Calculated properties

With DFT (PBEsol), we obtain for La₂Br₄ICl (No. 38) (remark: without LO-TO splitting) a maximum zone-center phonon frequency (no LO-TO splitting) of 216 1/cm.

With DFT (r2SCAN), we obtain for tau-MnAl (-0.5% strain applied along the [100] axis) (remark: without LO-TO splitting) a maximum zone-center phonon frequency (no LO-TO splitting) of 326 1/cm.

With DFT (r2SCAN), we obtain for Sc₂NiBi (No. 38) (remark: without LO-TO splitting) a maximum zone-center phonon frequency (no LO-TO splitting) of 224 1/cm.

With DFT (PBEsol), we obtain for Ti₂WC₂Si (No. 186) (remark: without LO-TO splitting) a maximum zone-center phonon frequency (no LO-TO splitting) of 688 1/cm.

With DFT (PBEsol), we obtain for Tl2CuSbS4 (I-42m) (remark: without LO-TO splitting) a maximum zone-center phonon frequency (no LO-TO splitting) of 314 1/cm.

With hybrid DFT (HSE06), we obtain for IrCuIn₄ (No. 123) (remark: without LO-TO splitting) a maximum zone-center phonon frequency (no LO-TO splitting) of 172 1/cm.

Calculations on HfSn₂Te₆ (No. 148) (2 GPa) with optB88-vdW (remark: without LO-TO splitting) yield a maximum zone-center phonon frequency (no LO-TO splitting) of 166 1/cm.

Calculations on Cu₂ZnI₄ (No. 121) (+2% strain applied along the [100] axis) with DFT (PBEsol) (remark: without LO-TO splitting) yield a maximum zone-center phonon frequency (no LO-TO splitting) of 176 1/cm.

Calculations on CaNi2P4 (I4/mmm) with DFT (PBEsol) (remark: without LO-TO splitting) yield a maximum zone-center phonon frequency (no LO-TO splitting) of 527 1/cm.

With DFT (PBEsol), we obtain for Ni₄PtAl₅ (No. 123) (remark: without LO-TO splitting) a maximum zone-center phonon frequency (no LO-TO splitting) of 375 1/cm.

With DFT (r2SCAN), we obtain for SnGe3C2 (P3m1) (+1.6% biaxial strain in the (0001) plane) (remark: without LO-TO splitting) a maximum zone-center phonon frequency (no LO-TO splitting) of 654 1/cm.

Calculations on TaCr2 (Fd-3m) with optB88-vdW (remark: without LO-TO splitting) yield a maximum zone-center phonon frequency (no LO-TO splitting) of 407 1/cm.

As measured, unstrained YNbO4 (M fergusonite (monoclinic), C2/c) has a highest zone-centre phonon of 832 cm⁻¹ (Raman-active modes only, Raman spectroscopy). With DFT (r2SCAN), we obtain for tetragonal YNbO₄ (No. 88) (+1.5% strain applied along the [001] axis) (remark: without LO-TO splitting) a maximum zone-center phonon frequency (no LO-TO splitting) of 803 1/cm.

Calculations on VO (P4/nmm) (+2.25% shear strain between [100] and [001]) with DFT (r2SCAN) (remark: without LO-TO splitting) yield a maximum zone-center phonon frequency (no LO-TO splitting) of 501 1/cm.

Measurements on MgSiO3 (R-3) at ambient pressure find a highest zone-centre phonon of 802 cm⁻¹ (powder, 293 K, Raman spectroscopy). With DFT (PBEsol), we obtain for MgSiO₃ (No. 155) (8 GPa) (remark: without LO-TO splitting) a maximum zone-center phonon frequency (no LO-TO splitting) of 842 1/cm.

Calculations on In4P3Sb (Amm2) with GFN1-xTB (tight binding) (remark: without LO-TO splitting) yield a maximum zone-center phonon frequency (no LO-TO splitting) of 328 1/cm.